First-principles data

Compound & Space group & System & Method & Remark & Result & experiment \\
\hline
orthorhombic NbScBa2O6 & #38 & - & PBEsol & - & heat of formation -3.19 eV atom⁻¹ & - \\
rhombohedral Hf2FeLiO6 & #146 & - & PBE & - & crystallographic density Dx 7.329 g/cm3; avg. NN distance rNN 2.028 Å; length of lattice vector a 5.358 Å; c lattice constant 14.10 Å; mean distance between the lithium site and the 3 closest atoms 2.121 Å & - \\
tetragonal ordered In0.5Ga0.5N & #123 & - & PBEsol & - & length of lattice vector a 3.165 Å; c lattice constant 4.469 Å; crystallographic density Dx 7.882 g/cm3; avg. NN distance rNN 2.234 Å; shortest N–neighbor distance in the first coordination shell 2.234 Å; longest N–neighbour distance in the first coordination sphere 2.238 Å & - \\
orthorhombic ordered Ga0.125Al0.875 & #65 & - & PBEsol & - & atomic volume 16.4 Å³/atom & - \\
lithium niobate-type FeTiO3 & - & - & LDA & not the ground state & heat of formation -2.51 eV atom⁻¹ & FeTiO3 (R-3): formation enthalpy -1246.4 kJ/mol (298 K) \\
cubic RbI (rubidium iodide) & #221 & fixed CsI cell & GLLB-SC & - & CBM effective mass 0.36 mₑ & unstrained RbI (phase not stated): electron mass 0.72 m_e (polaron mass, at 5 K or lower, cyclotron resonance) \\
trigonal ordered SnS1.5Se0.5 & #156 & applied [11-20]–[1-100] shear of +1.5% & LDA & - & calculated E_gap 0.35 eV & - \\
MgCdHgSe3 & P3m1 & +1.6% biaxial strain in the (11-20) plane, other dimensions held & mBJ & - & CBM effective mass 0.15 mₑ & - \\
Li3VF6 & P21/c & - & PBE+U & - & atomic volume 10.6 Å³/atom & Li3VF6 (C2/c): volume 10.46 Å³/atom (diffraction) \\
wurtzite ZnS & P63mc & +2% biaxial strain in the (0001) plane, other dimensions held & PET-OMat-S (machine-learned potential) & - & strain energy per atom 8.268 meV atom⁻¹; average in-plane normal stress (+ tensile, − compressive) 3.017 GPa & - \\
hexagonal Ge2Bi2Te5 & - & -1% isotropic strain within the (0001) plane & LDA & - & strain energy per atom 1.593 meV atom⁻¹; average in-plane normal stress (+ tensile, − compressive) -0.863 GPa & - \\
trigonal PtLi2C2 & #164 & +1% [11-20] uniaxial strain, lateral dimensions fixed & RPBE & - & DOS near EF (about ±0.2 eV) 0.016 states/eV per atom & - \\
rhombohedral Sn2SrAs2 & #166 & -0.8% isotropic strain within the (0001) plane & revPBE+D3(BJ) & - & atomic volume 26.5 Å³/atom & unstrained Sn2SrAs2 (R-3m): volume 27.27 Å³/atom (diffraction) \\
trigonal CdGeN2 (cadmium germanium nitride) & #156 & +2% isotropic strain within the (0001) plane & PBE & - & DOS near EF (about ±0.2 eV) 0.158 states/eV per atom; mean Fermi velocity ⟨vF⟩ 1.763 10⁵ m/s; strain energy per atom 6.303 meV atom⁻¹; average in-plane normal stress (+ tensile, − compressive) 3.782 GPa & - \\
monoclinic VNb5N3 & #8 & - & r2SCAN+rVV10 & - & DOS near EF (about ±0.2 eV) 0.421 states/eV per atom & - \\
SiO2 & P213 & +2.4% uniaxial strain along [110] & HSE06@PBE & - & calculated E_gap 7.37 eV & unstrained SiO2 (quartz, P3121): band gap 9.0 eV (approximate) \\
orthorhombic ordered Si0.5Sn0.5 & #51 & - & SevenNet-0 (machine-learned potential) & - & atomic volume 22.0 Å³/atom & - \\
rhombohedral CoPtOSe & #160 & uniaxially strained by +1.5% along [1-100] & PW91 & - & calculated E_gap 0.00 eV & - \\
orthorhombic Sb2AlFeO6 & #25 & fixed Sb2RuFeO6 cell & PBEsol & - & magnetic moment 0.50 μ_B/atom & - \\
monoclinic Ti3NbHf2C6 & #12 & -2.4% isotropic strain within the (001) plane & r2SCAN & - & length of lattice vector a 16.02 Å; unit cell dimension b 3.085 Å; c lattice constant 5.498 Å; crystallographic density Dx 8.592 g/cm3; avg. NN distance rNN 2.166 Å; shortest Ti–neighbor distance in the first coordination shell 2.141 Å & - \\
hexagonal ordered Mo0.4W0.6N & #187 & - & PET-OMat-S (machine-learned potential) & - & elastic tensor component C44 85.18 GPa; Poisson's ratio (Voigt–Reuss–Hill average) 0.335; speed of sound (longitudinal, polycrystalline) 6.331 km s⁻¹; speed of sound (shear waves, polycrystal) 3.151 km s⁻¹; θD from elastic constants 483.8 K & - \\
klockmannite CuSe & P63/mmc & - & SCAN & doubtful: it includes the strain energy of another functional's geometry & heat of formation -0.15 eV atom⁻¹ & formation enthalpy -0.205 eV/atom (298 K) \\
ordered In0.5Ga0.5S & - & ultrathin sheet, fixed InGaSe2 cell & LDA & doubtful & hole effective mass (harmonic mean over directions) 2.148 mₑ & - \\
Hf2Zr3NbN6 & P3m1 & - & PBE & - & crystallographic density Dx 9.521 g/cm3; avg. NN distance rNN 2.260 Å; length of lattice vector a 3.142 Å; c lattice constant 16.48 Å; mean distance between the niobium site and the 6 closest atoms 2.241 Å & - \\